{"formula": "LaYAl2O6", "sg": "P2_1/c", "xc": "DD-r²SCANH with spin-orbit coupling", "computed Eg [eV]": 7.13}
{"formula": "Hg2Ta2O7", "sg": "Fd-3m", "xc": "DFT-HSE06", "computed Eg [eV]": 2.09, "expt.": "band gap 1.8 eV"}
{"formula": "Na3VO3S", "sg": "R3c", "xc": "DFT-r2SCAN", "computed Eg [eV]": 3.39}
{"formula": "Ruddlesden-Popper Ba2ZrO4", "sg": "I4/mmm", "xc": "DFT-HSE06", "computed Eg [eV]": 4.61}
{"formula": "Li2MgOF2", "sg": "I4/mmm", "xc": "DD-r²SCANH", "computed Eg [eV]": 10.41}
{"formula": "GeNF", "sg": "R-3m", "xc": "DFT-HSE06", "computed Eg [eV]": 4.76}
{"formula": "TlLaS2", "sg": "R-3m", "xc": "r²SCAN+rVV10", "computed Eg [eV]": 2.24}
{"formula": "Si2O3Cl2", "sg": "C2", "xc": "DFT-HSE06", "computed Eg [eV]": 7.35}
{"formula": "InAsO4", "sg": "P3_121", "xc": "DFT-PBEsol", "computed Eg [eV]": 2.49}
{"formula": "TlAlO2", "sg": "R32", "xc": "DFT-HSE06", "computed Eg [eV]": 3.41}
{"formula": "La3CuGaS7", "sg": "P6_3", "xc": "DFT-HSE06", "computed Eg [eV]": 0.00}
{"formula": "IrF3", "sg": "R-3c", "xc": "DFT-HSE06", "computed Eg [eV]": 3.31}
{"formula": "CsAu(IO3)4", "sg": "P-1", "xc": "DFT-r2SCAN", "computed Eg [eV]": 2.19, "expt.": "CsAu(IO3)4 (C2): band gap 2.6 eV"}
{"formula": "HfNF", "sg": "Pbcm", "xc": "TASK", "computed Eg [eV]": 3.09}
{"formula": "Rb2Sn2O3", "sg": "Pmma", "xc": "DFT-HSE06", "computed Eg [eV]": 2.15}
{"formula": "Mg2B2O5", "sg": "P-1", "xc": "DD-r²SCANH", "computed Eg [eV]": 9.51}